Calculations on the (11-20) GaAlO3 surface (R-3) (7.4 Å slab) with GGA-PBE yield an electron affinity (EA) of 4.82 eV.

With rev-vdW-DF2, we obtain for a sheet of MoSeTe (P3m1) (layer number N = 1) (remark: doubtful) an electron affinity (EA) of 4.39 eV.

Calculations on the (010) Au2O3 surface (Fdd2) (9.6 Å slab) with GGA-PBE yield an electron affinity (EA) of 6.31 eV.

With HSE, we obtain for the (010) CdV2O6 surface (C2/m) (5.4 Å slab) an electron affinity (EA) of 4.50 eV.

Calculations on a sheet of Bi3SbTe6 (Cm) (layer number N = 1) with r2SCAN+D4 yield an electron affinity (EA) of 4.17 eV.

With WC, we obtain for the (110) chalcopyrite CuGaSe2 surface (5.9 Å slab) an electron affinity (EA) of 4.66 eV. Measurements on CuGaSe2 (I-42d) find an electron affinity of 4 eV.

With GGA-PBE, we obtain for the (110) BN surface (F-43m) (7.7 Å slab) an electron affinity (EA) of 4.10 eV. As measured, BN (cubic, F-43m) has an electron affinity of -0.3 eV.

Calculations on the (100) SrAgSF surface (P4/nmm) (8.1 Å slab) with GGA-PBEsol yield an electron affinity (EA) of 2.99 eV.

With r2SCAN+D3(BJ), we obtain for a sheet of Sb4S3Se3 (Pmn21) (layer number N = 1) (remark: doubtful) an electron affinity (EA) of 4.29 eV.

Calculations on the (010) Ag2O3 surface (Fdd2) (9.6 Å slab) with GGA-PBE yield an electron affinity (EA) of 6.67 eV.

Calculations on the (11-20) CdZnS2 surface (P3m1) (5.9 Å slab) with RPBE yield an electron affinity (EA) of 3.60 eV.

With LDA, we obtain for the (100) surface of InGa2Sb3 (I-4m2) (4.4 Å film) an electron affinity (EA) of 4.04 eV.

Calculations on a sheet of GeO (P4/nmm) (3 ML) with HSE06@PBE yield an electron affinity (EA) of 3.34 eV.

With r²SCAN, we obtain for the (001) surface of monoclinic InGaO3 (C2/m) (5.9 Å film) an electron affinity (EA) of 5.62 eV.

Calculations on the (11-20) CuAlNCl surface (P3m1) (8.1 Å slab) with PBE+D3 yield an electron affinity (EA) of 3.76 eV.

With GGA-PBEsol, we obtain for the (11-20) CuPt-ordered GaAlAs2 surface (8.0 Å slab) an electron affinity (EA) of 4.21 eV.

Calculations on the (11-20) CdHgTe2 surface (P3m1) (9.2 Å slab) with PBEsol+D3(BJ) yield an electron affinity (EA) of 4.13 eV.

Calculations on the (11-20) InAlO3 surface (R3c) (5.2 Å slab) with GGA-PBE yield an electron affinity (EA) of 4.84 eV.

With r²SCAN, we obtain for a sheet of InI an electron affinity (EA) of 2.61 eV.

Calculations on the (100) Ga3As2Sb surface (Imm2) (6.2 Å slab) with GGA-PBE yield an electron affinity (EA) of 4.58 eV.

With WC, we obtain for the (11-20) MgZnTe2 surface (P3m1) (8.8 Å slab) an electron affinity (EA) of 3.36 eV.

Calculations on the (100) surface of HfSnS4 (P21) (18.6 Å film) with RPBE yield an electron affinity (EA) of 5.66 eV.

With PBE+D3(BJ), we obtain for the (100) LaCuOS surface (P4/nmm) (4.0 Å slab) an electron affinity (EA) of 2.86 eV.

Calculations on the (010) Zn2SSe surface (Pmc21) (13.7 Å slab) with PBE0@PBE yield an electron affinity (EA) of 3.42 eV.

Calculations on the (0001) hexagonal Y2O3 surface (P-3m1) (5.8 Å slab) with LDA yield an electron affinity (EA) of 2.91 eV. Measurements on Y2O3 (Ia-3) find an electron affinity of 1.84 eV.

Calculations on the (110) sphalerite ZnSe surface (10.0 Å slab) with PBE0@PBE yield an electron affinity (EA) of 3.21 eV. In experiments on it, the electron affinity is 4.12 eV ((110) face, photoemission ionisation energy minus band gap).

Calculations on the (11-20) CaHfNP surface (R3m) (5.3 Å slab) with GGA-PBE yield an electron affinity (EA) of 2.81 eV.

Calculations on the (11-20) surface of YAlO3 (R-3c) (7.9 Å film) with GGA-PBEsol yield an electron affinity (EA) of 2.51 eV.

Calculations on the (11-20) Ga2NAs surface (P3m1) (3.6 Å slab) with r²SCAN yield an electron affinity (EA) of 3.12 eV.

Calculations on the (100) Sc5AlN6 surface (C2/m) (6.7 Å slab) with LDA yield an electron affinity (EA) of 3.33 eV.

Calculations on the (11-20) In2AlP2As surface (P3m1) (4.2 Å slab) with LDA yield an electron affinity (EA) of 3.81 eV.

Calculations on the (010) Mg3ZnO4 surface (C2/m) (4.5 Å slab) with GGA-PBEsol yield an electron affinity (EA) of 3.65 eV.